Simulation summary

formula  space group  system  functional  remark  result  observed
Ga2NP  P3m1, No. 156  -  PET-OMAD-S (machine-learned potential)  -  formation energy per atom -0.26 eV atom⁻¹  -
SnGe2SeTe2  P3m1, No. 156  (0001) in-plane biaxial strain of +0.75%  DFT (PBEsol)  -  (0001) out-of-plane strain -0.775 %  -
TaCrC2  P-6m2, No. 187  pressurized to 10 GPa  r²SCAN+rVV10  -  N(E) within ~0.2 eV of E_F 0.619 states/eV per atom; average band velocity magnitude at E_F 3.775 10⁵ m/s  -
Ag3AsS3  R3c  -1.2% biaxial strain in the (0001) plane  PET-OMAD-S (machine-learned potential)  -  V/N 20.4 Å³ per atom  unstrained Ag3AsS3 (R3c): volume = 21.03 Å³/atom (300 K, diffraction)
Sc2ZnSiO6  P-6m2, No. 187  -  MACE-MPA-0 (machine-learned potential)  -  frequency of the lowest Γ-point optical mode (negative values denote imaginary frequencies) -103.6 cm^-1  -
ordered PbHf0.5Ti0.5O3  I4mm, No. 107  pressurized to 7.5 GPa  WC  doubtful  m_e* 0.81 m_e  -
As3N5  Imm2, No. 44  (100) in-plane biaxial strain of +1.2%  DFT (PBEsol)  -  m_e* 0.24 m_e  -
TiMoS5  Pmn21, No. 31  pressurized to 2 GPa  GFN1-xTB (tight binding)  -  N(E) within ~0.4 eV of E_F 0.785 states/eV per atom  -
CoNi2Fe  I-4m2, No. 119  -  EAM (force field)  -  C44 113.3 GPa; Poisson's ratio from the Hill-averaged bulk and shear moduli 0.326; longitudinal sound speed in the polycrystalline material 5.316 km s⁻¹; polycrystalline shear wave velocity 2.701 km s⁻¹; elastic Debye temperature θ_D 403.5 K  -
NbMo3C2N2  P3m1, No. 156  ε_[11-20] = -1.6%, uniaxial  MACE-MPA-0 (machine-learned potential)  -  V/N 10.4 Å³ per atom  -
Ruddlesden-Popper Sr2SnO4  I4/mmm  -1.6% biaxial strain in the (110) plane  r2SCAN meta-GGA  -  (110) out-of-plane strain 1.282 %  -
wurtzite CdS  P63mc, No. 186  (0001) in-plane biaxial strain of +0.75%  DFT (PBE)  doubtful  static relative permittivity 10.3  unstrained CdS (P63mc): static permittivity = 8.9 (300 K)
ordered ZnSe0.5Te0.5  P3m1, No. 156  ε_[0001] = -1.2%, uniaxial  PET-OMat-S+D3(BJ) (machine-learned potential)  -  E(ε) − E(0) 1.095 meV per atom; uniaxial stress (tension positive) -1.130 GPa  -
ordered Ba0.5Sr0.5H2  P4/mmm, No. 123  -  DFT-LDA  -  C33 68.59 GPa; C44 24.01 GPa; Poisson's ratio from the Hill-averaged bulk and shear moduli 0.249; longitudinal sound speed in the polycrystalline material 4.320 km s⁻¹; polycrystalline shear wave velocity 2.496 km s⁻¹; elastic Debye temperature θ_D 316.2 K  -
Ga4B2N3P3  P3m1, No. 156  pressurized to 1.5 GPa  rev-vdW-DF2  -  a-axis length 3.074 Å; lattice parameter c 19.24 Å; density 4.593 g/cm^3; mean nearest-neighbor separation 1.975 Å; d_min(Ga–first shell) 1.909 Å; maximum first-shell bond length around gallium 2.863 Å  -
GaAl2N3  Immm, No. 71  (001) in-plane biaxial strain of +2%  HSE06@PBE  -  computed band gap E_g 3.47 eV  GaAl2N3 (alloy, P63mc): band gap = 4.87 eV (film, optical transmittance and reflectance)
InGa2PAs2  P3m1  -1.2% uniaxial strain along [1-100]  GFN1-xTB (tight binding)  -  E(ε) − E(0) 0.795 meV per atom; uniaxial stress (tension positive) -0.886 GPa  -
ordered In0.5Ga0.5S0.5Se0.5  P-6m2, No. 187  -  optB88-vdW  -  directionally averaged hole effective mass (harmonic mean) 0.300 m_e  -
zinc-blende SiC  -  -  DFT (PBEsol)  -  formation energy per atom -0.27 eV atom⁻¹  formation enthalpy = -65.3 kJ/mol (cubic, beta, 298.15 K)
1T-VTe2  P-3m1  +3% uniaxial strain along [0001], other dimensions held  PBE+rVV10L  -  computed band gap E_g 0.00 eV  -
NiTe  P63/mmc, No. 194  lattice fixed to that of CrTe  DFT (PBE)  -  magnetic moment per atom 0.00 Bohr magnetons per atom  -
In4GaAlN6  Cm, No. 8  -  DFT (PBEsol)  -  V/N 13.7 Å³ per atom  -
layered Li2MnO3  -  ε_[100] = +1.5%, uniaxial  RPBE  not the ground state  largest single-site spin moment (m_max) 2.666 μB  Li2MnO3 (C2/m): ordered moment = 2.29 μB (for Mn, roughly, at 10 K, by neutron diffraction, on a single crystal)
MnFe2Ni3  P2/m, No. 10  -  r2SCAN meta-GGA  -  N(E) within ~0.2 eV of E_F 0.582 states/eV per atom; degree of spin polarisation around E_F -50.10 %; largest single-site spin moment (m_max) 3.439 μB  -
La2ScAl3O9  Cmmm, No. 65  -  DFT (PBE)  -  maximum first-shell bond length around scandium 2.668 Å  -
MoS2  -  sheet, under an in-plane biaxial strain of +2%  REBO (force field)  -  E(ε) − E(0) 13.97 meV per atom; mean in-plane 2D stress (positive = tensile) 3.720 N/m  -
ordered W0.5Mo0.5SSe  -  sheet  DFT-LDA  -  E_vac − E_CBM 4.13 eV  -
ordered MnSe0.5Te0.5  Cm, No. 8  -  DFT (PBEsol)  -  V/N 25.4 Å³ per atom  -
LiMoP2O8  P21/c, No. 14  uniaxially strained by -4.5% along [100], zero transverse strain  DFT (PBE)  -  mean nearest-neighbor separation 1.582 Å; d_min(O–first shell) 1.478 Å; maximum first-shell bond length around oxygen 1.585 Å  -
Y3BiO4Se2  Amm2  +1% biaxial strain in the (010) plane  DFT (PBEsol)  doubtful: the k-points may have missed a band edge, or a crossing of bands  directionally averaged hole effective mass (harmonic mean) 0.690 m_e  -
cubic TiAl3  -  -  MACE-MPA-0 (machine-learned potential)  -  longitudinal sound speed in the polycrystalline material 7.679 km s⁻¹; polycrystalline shear wave velocity 4.392 km s⁻¹; elastic Debye temperature θ_D 582.3 K  TiAl3 (I4/mmm): Debye temperature = 681 K (single crystal, 295 K, from elastic constants, ultrasonic velocities)
NaPb  Pm-3m, No. 221  -  DFT (PBE)  -  C44 19.46 GPa; Poisson's ratio from the Hill-averaged bulk and shear moduli 0.342  -